crystal	space group	system	theory	remark	result	measured
chalcopyrite-type zinc silicon phosphide	-	-	r2SCANh	of the electrons alone, at long wavelengths	n 2.99; double refraction 0.00975	refractive index = 3.06 (at 900 nm, in the basal plane, 300 K), size of the birefringence = 0.0065 (at 2066 nm, 77 K)
slaked lime	P3̄m1	-	RPBE	-	C33 4.2 GPa; C44 3.8 GPa; C66 28.3 GPa	C33 = 35.4 GPa (single crystal, Brillouin scattering), C44 = 12 GPa (single crystal, Brillouin scattering), C66 = 36.3 GPa (single crystal, Brillouin scattering)
Na2Be4(B2O5)(BO3)2	P1	on the r2SCAN structure	DFT-HSE06	-	computed minimum vertical gap between the valence and conduction bands 6.86 eV	-
Mn5Si3O12	Ia-3d	-	DFT-r2SCAN	-	volume 10 A^3/atom	volume = 10.40 Å³/atom (diffraction)
α-BaZn₂As₂	-	-	optB86b-vdW	-	volume 23 A^3/atom	volume = 23.19 Å³/atom (diffraction)
Heusler LiPd2Ge	Fm-3m	-	LAK	-	formation energy -0.5 eV atom⁻¹	-
barium manganese arsenide	I4/mmm	-	B3LYP	-	computed minimum vertical gap between the valence and conduction bands 1.89 eV	-
spinel CuV₂S₄	-	-	AM05	in its own antiferromagnetic order	net spin moment 0.0 μB per atom	-
clinopyroxene CaFeSi₂O₆	-	-	HSEsol	-	C33 268 GPa; C44 67.3 GPa; C66 35.7 GPa	-
indium(III) fluoride	R3̄c	-	DFT-r2SCAN	-	formation energy -2.8 eV atom⁻¹	formation enthalpy = -1189 kJ/mol
2H-tin(IV) sulfide	P3̄m1	-	revPBE+D3, under hydrostatic pressure	-	K0 36 GPa	bulk modulus = 27.9 GPa
Rb(H₂SeO₃)(HSeO₃)	P2₁2₁2₁	-	r2SCANh	-	formation energy -1.1 eV atom⁻¹	-
pyrite-type rhodium diselenide	Pa3̄	-	HSE06+D3	-	formation energy -0.6 eV atom⁻¹	-
1T-platinum(IV) sulfide	P3̄m1	-	r2SCANh	without LO-TO splitting	highest-frequency Γ mode without LO–TO splitting 347 1/cm	PtS2 (P-3m1): highest zone-centre phonon = 343 cm⁻¹ (film, Raman)
pyrite-type osmium disulfide	Pa3̄	geometry: r2SCAN	r2SCANh	-	computed bandgap energy 0.7 eV	optical gap = 2.0 eV (pyrite, polycrystal)
Pb₇Bi₄Se₁₃	C2/m	at the r2SCAN+rVV10 geometry	DD-r2SCANH	-	computed minimum vertical gap between the valence and conduction bands 1.02 eV	band gap = 0.29 eV (monoclinic)
chalcopyrite copper iron sulfide	-	geometry: r2SCAN	r2SCAN0	-	computed minimum vertical gap between the valence and conduction bands 2.73 eV	CuFeS2 (I-42d): smallest direct gap = 0.76 eV (film, spectroscopic ellipsometry)
lead hafnate	Pbam	-	DFT-PBEsol	-	shear modulus of a randomly oriented polycrystal 75.3 GPa; polycrystalline elastic modulus E 190 GPa; orientation-averaged Poisson's ratio 0.264; C11 198 GPa; C12 94.1 GPa; C13 62.7 GPa	-
dinickel phosphide	P6̄2m	-	rVV10	-	m_spin(Ni) 0.00 μB	-
TiAu₂	I4/mmm	-	rVV10	in its own antiferromagnetic order	net spin moment 0.0 μB per atom	-
BaYb2CuO5	Pnma	-	r2SCAN+D3	-	formation energy -2.8 eV atom⁻¹	-
wurtzite-stannite Li₂CdGeS₄	-	-	rev-vdW-DF2	-	cell length a 7.781 Å; b lattice parameter 6.823 Å; cell parameter along the c axis 6.409 Å	a = 7.737, b = 6.85, c = 6.369 Å (single crystal, 295 K, single-crystal X-ray diffraction, on the paper's own axes)
alpha-SrSiO3	C2/c	-	HSEsol	-	cell length a 12.249 Å; b lattice parameter 7.096 Å; cell parameter along the c axis 10.803 Å; lattice angle β 111.63 °	a = 12.305, b = 7.129, c = 10.861 Å (single crystal, single-crystal diffraction, on the paper's own axes)
CoF2	P42/mnm	-	r2SCAN0	-	K0 121 GPa	bulk modulus = 102 GPa